In experiments on SnS (Pnma) at ambient pressure, the volume is 24.31 Å³/atom (diffraction). GGA-PBEsol predicts that herzenbergite (SnS) (at 4.5 GPa) has a volume of 21 Å³/atom.
SevenNet-0 (machine-learned potential) gives WNi3Pd (space group #8) (remark: doubtful: it relaxed to a cell whose proportions differ from the given one's by over 8%) a volume of 12 Å³/atom.
r²SCAN gives Sc3Pd2Au (space group #123) a density of states within about 0.2 eV of the Fermi level of 0.640 states/eV per atom, a Drude plasma energy (mean over directions) of 6.089 eV, a Drude plasma energy (in the basal plane) of 6.261 eV, a Drude plasma energy (along c) of 5.730 eV, a resistivity times mean free path, ρλ (mean over directions) of 8.686 10⁻¹⁶ Ω m² and a resistivity times mean free path, ρλ (in the basal plane) of 8.319 10⁻¹⁶ Ω m².
N12-SX gives AgIn3As2Se2 (space group #115) an electron effective mass of 0.05 m_e.
HSE predicts that LuInSe2 (space group #8) has a theoretical smallest direct gap of 2.198 eV and a hole mass (harmonic mean over directions) of 0.224 m_e.
GGA-PBEsol predicts that TaVIr6Al4 (space group #139) has a density of states within about 0.4 eV of the Fermi level of 0.373 states/eV per atom.
GGA-PBEsol gives Cs3Ag3P2 (space group R-3m) (remark: without LO-TO splitting) a highest zone-center phonon of 308 cm-1.
HISS predicts that CaAgCdSi2 (space group #119) (remark: without LO-TO splitting) has a highest zone-center phonon of 484 cm-1.
optB88-vdW predicts that NbWSSe3 (space group #156) (at 4 GPa) has a theoretical band gap of 0.0 eV.
r²SCAN predicts that Al2B4N3P3 (space group C222) has a hole mass (harmonic mean over directions) of 0.541 m_e.
In experiments on GaAs0.5Sb0.5 (alloy, F-43m), the band gap is 0.81 eV. DFT-LDA gives Ga2SbAs (space group I-42d) a theoretical smallest direct gap of 0.238 eV.
GGA-PBEsol gives Ga2NSb (space group Pmc21) (remark: without LO-TO splitting) a highest zone-center phonon of 557 cm-1.
SCAN+rVV10 gives Sb2SnSe5 (space group #1) (-2.4% biaxial strain in the (001) plane) an energy relative to the unstrained cell of 2.735 meV/atom and a mean in-plane stress, positive in tension of -0.572 GPa.
PET-OMat-S (machine-learned potential) predicts that TaNbWZn (space group #139) has a volume of 17 Å³/atom.
GGA-PBEsol predicts that CaAg2Ge2 (space group #139) has a resistivity at 300 K of 11 μΩ cm.
GGA-PBEsol gives Be4CdS5 (space group #119) a lowest optical phonon at the zone centre (negative if imaginary) of 65.06 cm⁻¹, a mean electronic relative permittivity of 5.671, a mean lattice thermal conductivity at 300 K of 20.16 W/(m K), a lattice thermal conductivity across the c axis at 300 K of 26.07 W/(m K), a mean lattice thermal conductivity at 300 K with a single isotope of each element of 20.86 W/(m K) and a long-wavelength refractive index (mean over directions) of 2.381.
M05 gives Sr3SiO5 (space group P-43m) a theoretical smallest direct gap of 5.713 eV.
GGA-PBEsol gives AlAsO4 (space group I-4) (remark: without LO-TO splitting) a highest zone-center phonon of 937 cm-1.
HSE gives zinc-blende Si0.5Ge0.5 (space group #216) (+1.2% biaxial strain in the (111) plane) a theoretical smallest direct gap of 2.282 eV, an energy relative to the unstrained cell of 3.922 meV/atom and a mean in-plane stress, positive in tension of 2.393 GPa.
MS1 gives Ni5Li (space group #123) a density of states within about 0.2 eV of the Fermi level of 0.812 states/eV per atom, a spin polarisation near the Fermi level of -65.72 % and a largest spin moment on one atom of 0.791 μB.
LAK gives AcLaTl2SeS3 (space group #6) (remark: doubtful) an electron effective mass of 0.95 m_e.
GGA-PBEsol predicts that FrKCl2 (space group #166) has an elastic constant C33 of 23.91 GPa, an elastic constant C44 of 12.13 GPa, a Poisson's ratio (Hill average) of 0.290, a longitudinal speed of sound in a polycrystal of 2.608 km/s, a transverse speed of sound in a polycrystal of 1.417 km/s and an elastic Debye temperature of 141.9 K.
PET-OMat-S (machine-learned potential) gives Lu3MoO6 (space group #148) an elastic constant C44 of 66.29 GPa, a Poisson's ratio (Hill average) of 0.314, a longitudinal speed of sound in a polycrystal of 5.316 km/s, a transverse speed of sound in a polycrystal of 2.766 km/s and an elastic Debye temperature of 385.9 K.
vdW-DF3-opt1 gives PdSe (space group #131) a density of states within about 0.2 eV of the Fermi level of 0.355 states/eV per atom and a mean Fermi velocity of 2.458 10⁵ m/s.